Calculated properties

[SevenNet-0 (machine-learned potential)] trigonal Li2NbF6 in P-31m: volume = 11.4 Å³/atom; vs lab value: volume 10.95 Å³/atom (diffraction)
[HISS] FeGe2, (100) film, about 9 Å thick (remark: doubtful): work function = 4.96 eV
[r2SCAN+rVV10] TiZr8 in P6/mmm: volume = 22.1 Å³/atom
[hybrid DFT (HSE06)] scheelite LuNbO4 in I41/a, (001) surface, 5.4 Å film: electron affinity = 2.50 eV
[HISS] cubic Pd4Al(001) slab in P213, 6.6 Å film: density of states within about 0.2 eV of the Fermi level = 0.261 states/eV per atom
[r2SCAN+D3(BJ)] 1T-hafnium disulfide, gallium-for-hafnium substitution (GaHf), 1 in 9: substitution energy = 5.07 eV
[DFT-PBEsol] rhombohedral B5PAs3Sb in R3m: energy of formation = 0.03 eV/atom
[r2SCAN+SOC] MgY2AlN in P4/mmm, neutral Mg-on-Y antisite, 40-atom cell: density of states within about 0.4 eV of the Fermi level = 0.211 states/eV per atom
[rev-vdW-DF2] Ga4NP2As in Cm, Te substituting for P (site 2 of 2), 1 in 8 (remark: doubtful: it includes the strain energy of another functional's geometry): substitution energy = 1.02 eV
[hybrid DFT (HSE06)] tetragonal Nb2Rh3Zn(110) slab in P4/mmm, 8.1 Å film (remark: doubtful: it includes the strain energy of another functional's geometry): surface energy = 2.27 J/m2
[DFT-PBEsol] orthorhombic La5Pd2Ga in Fmmm, neutral gallium vacancy (VGa), 32-atom cell (remark: doubtful: the average over energy may be far from the value at the Fermi level itself, and can even change the other way): density of states within about 0.4 eV of the Fermi level = 1.195 states/eV per atom
[hybrid DFT (HSE06)] orthorhombic MnFe2Ni3(110) slab in Amm2, 7.4 Å film (remark: doubtful: it includes the strain energy of another functional's geometry): surface energy = 1.89 J/m2
[DFT (r2SCAN)] orthorhombic ordered In0.75Ga0.25P in Pmm2: lattice constant a = 4.088 Å, lattice constant b = 8.196 Å, lattice constant c = 5.793 Å
[DFT-PBEsol] orthorhombic niobium in Cccm: density of states within about 0.2 eV of the Fermi level = 1.084 states/eV per atom
[PET-OMAD-S (machine-learned potential)] RuIr4 in I4/m, (100) surface, 15.1 Å film: surface energy = 3.46 J/m2
[rVV10] CaTlBr3 in P21/m, sheet, 2 layers: computed band gap = 3.54 eV